1. InSb (indium antimonide): PET-OMAD-S+D3(BJ) (machine-learned potential) average κL at room temperature 13.19 W/m·K, average κL at room temperature (isotopically pure) 13.28 W/m·K; vs expt.: thermal conductivity 17 W/(m K) (zincblende, 298 K)
2. InTaO4 (indium tantalate) in #216: B3LYP (remark: without LO-TO splitting) ω_max(Γ) 1010 cm-1; vs expt.: InTaO4 (P2/c): highest zone-centre phonon 829 cm⁻¹ (powder, Raman scattering)